compound & symmetry & system & functional & remark & result & measured \\
\hline
Ac & Fm-3m & (110) surface, 9.8 Å film & DFT-PBEsol & doubtful & average DOS within approximately ±0.2 eV of the Fermi level 1.765 states/eV per atom & - \\
ZrTa2C3 & Immm & - & DFT-PBE & - & a 3.210 Å; lattice parameter b 4.549 Å; lattice constant c 9.638 Å; crystal density 11.54 g/cm³; average nearest-neighbour interatomic distance 2.252 Å; closest atom–atom distance 2.243 Å & - \\
TaAs (tantalum monoarsenide) & I4$_{1}$md & neutral Ta-on-As antisite defect, 36-atom simulation cell & DFT-PBEsol & - & mean outward relaxation of the nearest neighbours around the defect 0.065 Å; max. displacement of host atoms 0.213 Å & - \\
Cd3ZnTe4 & Cm & - & DFT-PBEsol & - & E$_{f}$ -0.4 eV/atom & - \\
AlVC2 & R3m & (11-20) surface, 8.1 Å film & DFT (LDA) & - & electron affinity 4.2 eV & - \\
InGa2N3 & P3m1 & - & DFT-PBEsol & - & theoretical largest spacing between adjacent energy levels near the Fermi level 0.300 eV; theoretical HOMO-LUMO gap 0.300 eV & - \\
(0 1 0)-oriented K$_{2}$PtS$_{2}$ surface & Immm & 10.3-Å-thick slab & HSE06@PBE & - & IP 4.8 eV & - \\
ε-InSe & P-6m2 & sheet, 2 layers & HSE06@PBE & - & electron affinity 4.4 eV & InSe (layered, R3m): electron affinity = 4.45 eV (few layers) \\